{"compound": "Nb6FeIn", "space_group": "Pm-3", "method": "DFT (r2SCAN)", "calculated bandgap [eV]": 0.00}
{"compound": "RbLiPuCl6", "space_group": "P-31c", "method": "r2SCAN+rVV10", "effective density of states in the valence band at 300 K [per cm³]": 4.9e+20, "E(VB) − E(VB−1) in the spin channel of the valence-band maximum [eV]": 0.00, "ΔE to VB top of opposite spin [eV]": 0.76}
{"compound": "tetragonal yttrium oxide fluoride", "space_group": "P4/nmm", "method": "hybrid DFT (HSE06)", "calculated smallest valence-to-conduction band separation at the same k-point [eV]": 6.70, "calculated Eg^SOC [eV]": 6.45, "measured": "YOF (R-3m): band gap = 7.2 eV (powder)"}
{"compound": "RbGd2CuSe4", "space_group": "Cmcm", "method": "r2SCAN+rVV10", "centroid of the occupied Cu 3d PDOS (E_VBM = 0) [eV]": -1.81, "number of 4p electrons per selenium atom in filled states": 4.8, "centroid of the occupied Se 4p PDOS (E_VBM = 0) [eV]": -2.66}
{"compound": "Ni5Ir", "space_group": "P-62m", "method": "DFT (r2SCAN)", "bare conduction-electron plasma energy Ep [eV]": 4.67, "minimum unscreened ħω_p over polarizations [eV]": 4.33, "plasmonic FOM (−Re ε/Im ε) at 633 nm": 0.42, "solar absorptance of an opaque sample [%]": 29, "T_lum (film thickness 10 nm) [%]": 15, "spectral width of the hyperbolic regime [eV]": 0.00}
{"compound": "Ca5Ag2Au", "space_group": "I4/mcm", "method": "DFT (r2SCAN)", "reflectance at a wavelength of 450 nm [%]": 64, "reflectance at a wavelength of 550 nm [%]": 70, "reflectance at a wavelength of 633 nm [%]": 73, "reflectance at a wavelength of 650 nm [%]": 73}
{"compound": "TlSe2F9", "space_group": "P-1", "method": "r2SCAN+rVV10", "number of 6s electrons per thallium atom in filled states": 1.9, "centroid of the occupied Tl 6s PDOS (E_VBM = 0) [eV]": -1.28, "number of 6p electrons per thallium atom in filled states": 0.4, "centroid of the occupied Tl 6p PDOS (E_VBM = 0) [eV]": -3.34, "number of 4p electrons per selenium atom in filled states": 1.7, "centroid of the occupied Se 4p PDOS (E_VBM = 0) [eV]": -5.79}
{"compound": "Sr6MgGa2", "space_group": "Immm", "method": "DFT (r2SCAN)", "ρλ figure of merit along the worst transport axis [×10⁻¹⁶ Ω m²]": 73.7, "charge-current spin polarization Pj [%]": 76}
{"compound": "Heusler Rh2HfAl", "method": "DFT (r2SCAN)", "intraband plasma frequency [eV]": 4.65, "rms Fermi velocity ⟨v_F²⟩^(1/2) [×10⁵ m/s]": 4.25, "electrical resistivity times electron MFP [×10⁻¹⁶ Ω m²]": 10.7, "charge-current spin polarization Pj [%]": 15}
{"compound": "RbYbCoO3", "space_group": "Cmcm", "method": "r2SCAN+U", "electron effective mass m* [m_e]": 46.00}
{"compound": "MgPt", "space_group": "Pm-3m", "method": "DFT (r2SCAN)", "nearest-neighbour Mg–Pt distance [Å]": 2.72}
{"compound": "TaVGa", "space_group": "Imma", "method": "DFT (r2SCAN)", "magnitude of the spin contribution to the vanadium magnetic moment in the presence of SOC [Bohr magnetons]": 0.66}